When Ti$_{2}$NbTa$_{2}$C$_{5}$ (R3m, rhombohedral) (biaxially strained by -1.5% in the (0001) plane) is calculated with LDA, the density of states within about 0.2 eV of the Fermi energy is 0.300 states/eV per atom.
When TaWS$_{2}$Se$_{2}$ (P$\bar{6}$m2, hexagonal) (under uniaxial strain of +1.6% in the [11$\bar{2}$0] direction) is calculated with PBE, the density of states within about 0.2 eV of the Fermi energy is 0.433 states/eV per atom.
When CsCl-type CoSi (Pm$\bar{3}$m, cubic) is calculated with PBEsol, the density of states within about 0.2 eV of the Fermi energy is 0.884 states/eV per atom, the mean Fermi speed is 2.430 10⁵ m/s, the degree of spin polarisation around E$_{F}$ is -54.38 % and the maximum site-projected spin moment is 0.494 μ_B.
When ordered Ga$_{0.5}$In$_{0.5}$N (P$\bar{6}$m2, hexagonal) is calculated with PBE (remark: doubtful), the density of states within about 0.2 eV of the Fermi energy is 0.013 states/eV per atom.
When Ni$_{3}$Pd (P$\bar{6}$m2, hexagonal) is calculated with WC, the density of states within about 0.2 eV of the Fermi energy is 2.124 states/eV per atom, the mean Fermi speed is 1.885 10⁵ m/s, the degree of spin polarisation around E$_{F}$ is -81.47 % and the maximum site-projected spin moment is 0.755 μ_B.
When Mg$_{4}$AuBi$_{2}$Sb$_{3}$ (Pm, monoclinic) (+2.4% [100] uniaxial strain, lateral dimensions fixed) is calculated with LDA, the density of states within about 0.2 eV of the Fermi energy is 0.097 states/eV per atom.
We ran PBE on HfNbO4 (P-4m2) and found that its density of states within about 0.2 eV of the Fermi energy is 0.654 states/eV per atom.
When Fe$_{2}$RuNiB$_{2}$ (Fmm2, orthorhombic) is calculated with revPBE, the density of states within about 0.2 eV of the Fermi energy is 0.792 states/eV per atom, the degree of spin polarisation around E$_{F}$ is -29.24 % and the maximum site-projected spin moment is 2.125 μ_B.
When NbMoSe$_{3}$Te (P3m1, trigonal) (biaxially strained by +1% in the (0001) plane) is calculated with rev-vdW-DF2, the density of states within about 0.2 eV of the Fermi energy is 0.602 states/eV per atom, the E$_{strain}$ is 2.071 meV atom⁻¹ and the average in-plane stress (σ$_{xx}$ + σ$_{yy}$)/2 (tensile > 0) is 1.706 GPa.
We ran PBE on MoC (P63/mmc) (on the lattice of MoN) and found that its density of states within about 0.2 eV of the Fermi energy is 0.363 states/eV per atom.
When rutile VO2 (P42/mnm) (-3.6% uniaxial strain along [001]) is calculated with PBEsol, the density of states within about 0.2 eV of the Fermi energy is 0.568 states/eV per atom, the degree of spin polarisation around E$_{F}$ is 62.11 %, the maximum site-projected spin moment is 0.801 μ_B, the E$_{strain}$ is 14.33 meV atom⁻¹ and the uniaxial stress (tension positive) is -12.17 GPa.
When ordered TiSi$_{0.5}$Ge$_{0.5}$ (Pmmm, orthorhombic) (+3% biaxial strain in (001), no Poisson relaxation) is calculated with PBE+SOC, the density of states within about 0.2 eV of the Fermi energy is 0.625 states/eV per atom.
When La$_{2}$PtGeO$_{6}$ (R$\bar{3}$, rhombohedral) is calculated with PW91, the density of states within about 0.2 eV of the Fermi energy is 0.447 states/eV per atom.
When TiWN$_{2}$ (P$\bar{6}$m2, hexagonal) (in the HfWN$_{2}$ lattice) is calculated with PBE, the density of states within about 0.2 eV of the Fermi energy is 0.140 states/eV per atom.
We ran PBE on TaW$_{2}$MoN$_{4}$ (P3m1, trigonal) (biaxially strained by +2.4% in the (0001) plane) and found that its density of states within about 0.2 eV of the Fermi energy is 0.725 states/eV per atom.
When MgAg (Pm-3m) is measured, the C11 is 85 GPa and the C12 is 56.4 GPa (at 300 K, by ultrasonic pulse-echo, on a single crystal). We ran r2SCAN on B2 MgAg and found that its density of states within about 0.2 eV of the Fermi energy is 0.269 states/eV per atom, its mean Fermi speed is 13.27 10⁵ m/s, its isotropic shear modulus μ (Hill approximation) is 32.74 GPa, its modulus of elasticity (Hill average) is 85.21 GPa, its C$_{11}$ is 91.31 GPa and its C$_{12}$ is 61.46 GPa.
When Nb$_{2}$WMo$_{2}$ (R$\bar{3}$m, rhombohedral) (biaxially strained by -1% in the (0001) plane) is calculated with LAK, the density of states within about 0.2 eV of the Fermi energy is 0.478 states/eV per atom.
We ran rVV10 on NbWTe4 (niobium tungsten telluride) (P-6m2) and found that its density of states within about 0.2 eV of the Fermi energy is 0.573 states/eV per atom, its isotropic shear modulus μ (Hill approximation) is 23.24 GPa, its modulus of elasticity (Hill average) is 58.15 GPa, its C$_{11}$ is 102.6 GPa, its C$_{12}$ is 31.23 GPa and its C$_{13}$ is 16.56 GPa.
We ran optB88-vdW on ScIn$_{2}$P$_{2}$As (P$\bar{6}$m2, hexagonal) and found that its density of states within about 0.2 eV of the Fermi energy is 0.130 states/eV per atom.
We ran PBEsol on PtNi3Ge4 (Pm) (+2.25% biaxial strain in the (100) plane, other dimensions held) and found that its density of states within about 0.2 eV of the Fermi energy is 0.361 states/eV per atom and its average in-plane stress (σ$_{xx}$ + σ$_{yy}$)/2 (tensile > 0) is 6.481 GPa.
When MnP-type NiSi (biaxially strained by -1% in the (001) plane) is calculated with PBE, the density of states within about 0.2 eV of the Fermi energy is 0.299 states/eV per atom, the E$_{strain}$ is 2.330 meV atom⁻¹ and the average in-plane stress (σ$_{xx}$ + σ$_{yy}$)/2 (tensile > 0) is -2.847 GPa.
When HfAl (P4/mmm, tetragonal) (in the TiAl lattice) is calculated with vdW-DF-cx, the density of states within about 0.2 eV of the Fermi energy is 0.675 states/eV per atom and the mean Fermi speed is 5.654 10⁵ m/s.
When NbWAl$_{6}$ (P4/mmm, tetragonal) (at p = 8 GPa) is calculated with WC, the density of states within about 0.2 eV of the Fermi energy is 0.431 states/eV per atom.
When Pd6GeSi2 (P-6) (+1.5% biaxial strain in the (0001) plane) is calculated with PBE+D2 (remark: doubtful: the k-mesh, or the interpolation on it, may be too coarse), the density of states within about 0.2 eV of the Fermi energy is 0.224 states/eV per atom.